DFT results

## xenotime HoPO4
B3LYP results
bulk elastic modulus: 145 GPa
expt.: bulk modulus 152 GPa (zircon, single crystal, 300 K, high-pressure single-crystal XRD)

## ilmenite FeTiO3 (R-3)
AM05, under hydrostatic pressure results
bulk elastic modulus: 197 GPa
expt.: bulk modulus 177 GPa (ilmenite, isothermal, K' fixed at 4, high-pressure X-ray diffraction)

## tetragonal InCuTe2 (I-42d)
r2SCAN+rVV10 results
bulk elastic modulus: 52 GPa
expt.: bulk modulus 45.4 GPa (chalcopyrite)

## PrAlO3 (R-3c)
r²SCAN results
bulk elastic modulus: 206 GPa

## monoclinic V6O13 (C2/m)
r²SCAN results
bulk elastic modulus: 185 GPa

## diamond cubic Si (Fd-3m)
optB88-vdW results
bulk elastic modulus: 88 GPa
expt.: bulk modulus 98.8 GPa (diamond)

## body-centered cubic Ta
PBEsol, Reuss's bound at 300 K, on the crystal relaxed again in that results
bulk elastic modulus: 203 GPa
expt.: bulk modulus 196.1 GPa (300 K, from single-crystal elastic constants)

## braunite Mn7SiO12
r2SCAN+U results
bulk elastic modulus: 183 GPa

## O'3-NiNaO2 (C2/m)
AM05 results
bulk elastic modulus: 114 GPa
expt.: bulk modulus 119.6 GPa (monoclinic Jahn-Teller distorted layered, 290 K, high-pressure neutron powder diffraction)

## brownmillerite-type Fe2Ca2O5
LAK results
bulk elastic modulus: 135 GPa

## YAB (YAl3B4O12)
optB86b-vdW, Reuss's bound, as under hydrostatic pressure results
bulk elastic modulus: 185 GPa

## post-perovskite IrCaO3
RPBE results
bulk elastic modulus: 144 GPa
expt.: bulk modulus 180.2 GPa (powder, in situ x-ray diffraction under pressure)

## A15 SnNb3 (Pm-3n)
optB88-vdW results
bulk elastic modulus: 166 GPa
expt.: bulk modulus 165 GPa (A15, 35 K, adiabatic)

## rock-salt NaI
vdW-DF3-opt2 results
bulk elastic modulus: 18 GPa
expt.: bulk modulus 16.1 GPa (295 K, average of room-temperature measurements in Landolt-Börnstein)

## hexagonal TaB2
PBE+D3 results
bulk elastic modulus: 320 GPa
expt.: bulk modulus 336.3 GPa (AlB2-type hexagonal, powder, equation of state from high-pressure X-ray diffraction)

## chrysoberyl (Al2BeO4)
revPBE+D3 results
bulk elastic modulus: 222 GPa
expt.: bulk modulus 242 GPa

## Bi2MnTe4 (R-3m)
revTPSS, Reuss's bound, as under hydrostatic pressure results
bulk elastic modulus: 23 GPa

## W (Im-3m)
LDA results
bulk elastic modulus: 339 GPa
expt.: bulk modulus 323 GPa (298 K)

## cubic perovskite MnKF3 (Pm-3m)
r2SCAN+D3 results
bulk elastic modulus: 71 GPa
expt.: bulk modulus 64.9 GPa (adiabatic)

## δ-NbN
revPBE+D3 results
bulk elastic modulus: 335 GPa
expt.: bulk modulus 319 GPa (on a polycrystal)

## B2 TiNi (Pm-3m)
r²SCAN results
bulk elastic modulus: 175 GPa
expt.: bulk modulus 140 GPa (B2)

## sodalite-type WAl6Ca4O16 (I-43m)
SCAN results
bulk elastic modulus: 93 GPa
expt.: WAl6Ca4O16 (sodalite type): bulk modulus 59 GPa

## rhombohedral Sb
vdW-DF3-opt2 results
bulk elastic modulus: 39 GPa
expt.: bulk modulus 38.7 GPa (trigonal, single crystal, 298 K, Reuss value from single-crystal elastic constants)

## orthorhombic FeGdO3 (Pnma)
r2SCAN+U results
bulk elastic modulus: 191 GPa
expt.: bulk modulus 182.9 GPa (orthorhombic perovskite, single crystal, high-pressure single-crystal X-ray diffraction)

## BaFeSi4O10 (P4/ncc)
HSE06, Reuss's bound, as under hydrostatic pressure results
bulk elastic modulus: 82 GPa
expt.: bulk modulus 62 GPa (gillespite I (tetragonal), single crystal, isothermal, static compression)

## calcite-type CoCO3
LAK, Reuss's bound, as under hydrostatic pressure results
bulk elastic modulus: 127 GPa
expt.: bulk modulus 125 GPa

## cubic SrN2O6 (Pa-3)
rev-vdW-DF2 results
bulk elastic modulus: 36 GPa
expt.: bulk modulus 33.7 GPa (at 293 K)

## alpha-quartz-type GaAsO4
AM05 results
bulk elastic modulus: 33 GPa

## LiYF4 (I41/a)
r2SCAN0 results
bulk elastic modulus: 90 GPa
expt.: bulk modulus 81 GPa

## zinc-blende AlP (F-43m)
RPBE results
bulk elastic modulus: 79 GPa
expt.: bulk modulus 95 GPa

## hP12-WB2
vdW-DF3-opt2 results
bulk elastic modulus: 328 GPa
expt.: bulk modulus 349 GPa (powder, ultrasonic)

## CaGeO3 perovskite (Pnma)
r2SCAN+D3 results
bulk elastic modulus: 204 GPa
expt.: bulk modulus 198 GPa (perovskite, isotropic aggregate)